Calculated properties

[rSCAN] wurtzite AlAs (remark: without LO-TO splitting): ω_max(Γ) = 367 1/cm [measured: AlAs (zinc blende, F-43m): highest zone-centre phonon 363 cm⁻¹ (Raman)]
[PET-OMat-S (machine-learned potential)] α-cristobalite-like CO2 (space group P4_12_12, #92) (remark: without LO-TO splitting): ω_max(Γ) = 1225 1/cm [measured: CO2 (alpha-CO2 (cubic), Pa-3): highest zone-centre phonon 2344 cm⁻¹ (film, 65 K, infrared transmission spectroscopy)]